* BGGS (BaGa₂GeS₆) (space group C2/c): HSE theoretical direct band gap 3.17 eV, theoretical fundamental gap including spin–orbit effects 3.17 eV; vs observed: BaGa2GeS6 (alloy, R3): band gap = 3.23 eV; BaGa2GeS6 (trigonal, R3): band gap = 3.26 eV
* Na₃FeO₃ (space group Cc): HSE theoretical direct band gap 3.74 eV